Task: estimate the DFT (PBE) result for Ag3Au3Sn2 (space group R-3m).
Answer: average volume per atom 19.8 Å³/atom

In the lab, GaN (F-43m) shows a band gap of 3.27 eV (zinc-blende, approximate value).
Task: estimate the HSE06 hybrid DFT result for zinc-blende GaN (space group F-43m).
Answer: calculated band gap 2.59 eV

Task: estimate the DFT (PBEsol) result for TaMo5N6 (space group C2/m) (under 6 GPa).
Answer: longest center-to-vertex distance in the Ta coordination polyhedron 2.166 Å and dilatation ΔV/V -1.548 %

Measurements on HfO2 (P21/c) find a volume of 11.53 Å³/atom (diffraction).
Q: What does SevenNet-l3i5+D3(BJ) (machine-learned potential) give for HfO2 (space group P3221) (remark: doubtful)?
A: The average volume per atom is 24.8 Å³/atom.

Q: What does DFT (PBE) give for GeSi5 (space group P3m1) (at 3 GPa)?
A: The cell length a is 3.856 Å, the lattice constant c is 18.85 Å, the density is 2.916 g/cm3, the mean nearest-neighbor separation is 2.348 Å, the shortest Ge nearest-neighbour distance is 2.373 Å and the longest center-to-vertex distance in the Ge coordination polyhedron is 2.395 Å.

Task: estimate the DFT (PBE) result for SbTaO4 (space group Cmmm) (remark: doubtful: it includes the strain energy of another functional's geometry).
Answer: E_form -2.01 eV per atom

Task: estimate the DFT-LDA result for Na2ClBr (space group R-3m).
Answer: c33 43.93 GPa, c44 20.63 GPa, Poisson's ratio from the Hill-averaged bulk and shear moduli 0.268, longitudinal sound velocity vl (polycrystalline) 4.081 km/s, transverse acoustic velocity vT in polycrystalline form 2.296 km/s and Debye temperature ΘD from the average sound velocity 270.4 K

Task: estimate the PET-MAD-S 1.6 (machine-learned potential) result for Ga3Te2S (space group P-3m1) (P-3m1 atomic arrangement with 17% mixed pairs).
Answer: E_form -0.27 eV per atom